At the PET-OMat-S (machine-learned potential) level, LaNi3Pb2 (space group P6/mmm) shows an elastic stiffness constant C44 of 32.76 GPa.
According to MACE-MPA-0 (machine-learned potential), MgCdZn4S6 (space group R3m) has an elastic stiffness constant C44 of 20.64 GPa, a ν_VRH of 0.324, a longitudinal sound speed in the polycrystalline material of 5.061 km/s, an aggregate shear-wave velocity VS of 2.582 km/s and a ΘD (elastic) of 309.0 K.
At the PET-OMat-S (machine-learned potential) level, Au5Ni3Sn8 (space group P-3m1) shows an elastic stiffness constant C44 of 35.20 GPa, a ν_VRH of 0.351, a longitudinal sound speed in the polycrystalline material of 3.389 km/s, an aggregate shear-wave velocity VS of 1.622 km/s and a ΘD (elastic) of 196.8 K.
According to MACE-MPA-0+D3(BJ) (machine-learned potential), BaYbPI (space group R3m) has an elastic stiffness constant C44 of 31.87 GPa.
According to rigid-ion Morse (force field), CoNiTi2O6 (space group R3) has an elastic stiffness constant C44 of 53.93 GPa.
According to DFT-PBE, rock-salt hafnium nitride (space group Fm-3m) has an elastic stiffness constant C44 of 120.7 GPa, a ν_VRH of 0.254, a longitudinal sound speed in the polycrystalline material of 5.948 km/s, an aggregate shear-wave velocity VS of 3.416 km/s and a ΘD (elastic) of 498.3 K. Experiment gives it a C44 of 150 GPa (rock salt), a Poisson's ratio of 0.25 (cubic) and a Debye temperature of 291 K (NaCl type, 298 K, diffraction, X-ray Debye-Waller factors).
At the MACE-MPA-0 (machine-learned potential) level, HfZrGe2O8 (space group I-4m2) shows an elastic stiffness constant C44 of 76.92 GPa, a ν_VRH of 0.325, a longitudinal sound speed in the polycrystalline material of 6.889 km/s, an aggregate shear-wave velocity VS of 3.506 km/s and a ΘD (elastic) of 510.4 K.
According to PET-OMAD-S (machine-learned potential), Nb3Mo3PtAl (space group R3) has an elastic stiffness constant C44 of 111.2 GPa.
According to r2SCAN+rVV10, ruthenium (space group Fm-3m) has an elastic stiffness constant C44 of 262.2 GPa, a ν_VRH of 0.260, a longitudinal sound speed in the polycrystalline material of 6.963 km/s, an aggregate shear-wave velocity VS of 3.967 km/s and a ΘD (elastic) of 551.5 K. Experiment gives Ru (P63/mmc) a longitudinal speed of sound of 6530 m/s and a transverse speed of sound of 3.93 km/s (single crystal, 295 K). Experiment gives Ru (hcp, P63/mmc) a Poisson's ratio of 0.25. Experiment gives Ru (hexagonal, P63/mmc) a Debye temperature of 600 K (approximate).
At the PET-OMat-S (machine-learned potential) level, wurtzite aluminum antimonide shows an elastic stiffness constant C44 of 24.07 GPa, a ν_VRH of 0.252, a hardness (Vickers, empirical estimate) of 4.231 GPa, a longitudinal sound speed in the polycrystalline material of 4.546 km/s, an aggregate shear-wave velocity VS of 2.619 km/s and a ΘD (elastic) of 277.9 K. When AlSb (F-43m) is measured, the Poisson's ratio is 0.26 (polycrystal, 298 K), the Knoop hardness is 4 GPa, the longitudinal speed of sound is 4.85 km/s (298 K) and the transverse speed of sound is 2.84 km/s. When AlSb (zincblende, F-43m) is measured, the Debye temperature is 292 K (300 K).
At the PET-MAD-S 1.6 (machine-learned potential) level, ScIn2AlN4 (space group P3m1) shows an elastic stiffness constant C44 of 54.74 GPa, a ν_VRH of 0.324, a longitudinal sound speed in the polycrystalline material of 6.613 km/s, an aggregate shear-wave velocity VS of 3.375 km/s and a ΘD (elastic) of 467.4 K.
According to MACE-MPA-0 (machine-learned potential), SnZnSSe (space group R3m) (remark: doubtful: it relaxed to a cell whose proportions differ from the given one's by over 8%) has an elastic stiffness constant C44 of 0.38 GPa and a ν_VRH of 0.351.
At the EAM (force field) level, TiMoAl (space group P3m1) shows an elastic stiffness constant C44 of 14.13 GPa, a ν_VRH of 0.362, a longitudinal sound speed in the polycrystalline material of 4.460 km/s, an aggregate shear-wave velocity VS of 2.075 km/s and a ΘD (elastic) of 268.7 K.
At the PET-OMat-S (machine-learned potential) level, Co3GaSnS2 (space group R-3m) shows an elastic stiffness constant C44 of 55.04 GPa.
At the PET-MAD-S 1.6 (machine-learned potential) level, Hg5Se4Te (space group I-4m2) shows an elastic stiffness constant C44 of 19.62 GPa, a ν_VRH of 0.371, a longitudinal sound speed in the polycrystalline material of 2.798 km/s, an aggregate shear-wave velocity VS of 1.269 km/s and a ΘD (elastic) of 135.7 K.
According to PET-OMat-S (machine-learned potential), Fe4Pt (space group I4/mmm) has an elastic stiffness constant C44 of 97.94 GPa, a ν_VRH of 0.341, a longitudinal sound speed in the polycrystalline material of 4.760 km/s, an aggregate shear-wave velocity VS of 2.336 km/s and a ΘD (elastic) of 335.1 K.